(100)-oriented tetragonal SrCuGaN surface in P4/nmm, 15.0 Å thin film by OFR2 -> electronic density of states near the Fermi level (within about 0.2 eV) 0.337 states/eV per atom
V4W5 in I4/mmm, (100) surface, 9.2 Å film by PBEsol -> surface energy 3.7 J/m2
(111)-oriented cubic Mn3Ir surface in Pm-3m, 8.2 Å thin film by PBEsol (remark: doubtful) -> surface energy 2.7 J/m2
triclinic MgMo3S4 in P-1, Sc on the Mg site, 1-in-4 replacement by HSE06 (remark: doubtful: it includes the strain energy of another functional's geometry) -> substitutional energy -0.5 eV
monoclinic PbSnSSe in Pm, two-dimensional crystal, 1 monolayer by r²SCAN+rVV10 -> formation energy per atom -0.5 eV atom⁻¹
(11-20)-oriented hexagonal LuScO3 surface in P6_3/mmc, 5.3 Å thin film by r²SCAN -> electron affinity 1.7 eV
orthorhombic BaCuGe3 in Fmm2 by HSE06 -> theoretical E_gap 0.0 eV
(100)-oriented tetragonal Cd4HgTe5 surface in I-4m2, 9.2 Å thin film by BEEF-vdW -> ionisation energy 5.4 eV
(001)-oriented B1 NpS surface, 10.8 Å thin film by PBEsol -> theoretical E_gap 0.0 eV
Ge2SSe in Pmc21, sheet, 2 layers by HSE06@PBE (remark: doubtful) -> ionisation energy 5.0 eV [experiment: Ge2SSe (alloy, Pnma): ionisation energy 5.6 eV (XPS)]
tetragonal MgScZr in I4mm by PBEsol -> electronic density of states near the Fermi level (within about 0.2 eV) 0.796 states/eV per atom, average band velocity magnitude at EF 2.785 10⁵ m/s, Voigt–Reuss–Hill shear modulus 33.55 GPa, polycrystalline Young's modulus (Hill) 85.10 GPa, elastic tensor component C11 108.4 GPa, elastic tensor component C12 31.53 GPa
hexagonal BaRh3Ge2 in P6/mmm by HSE06 -> elastic tensor component C44 78.80 GPa, ν_VRH 0.268, longitudinal sound speed in the polycrystalline material 5.157 km s⁻¹, polycrystalline transverse sound velocity 2.904 km s⁻¹, ΘD (elastic) 366.4 K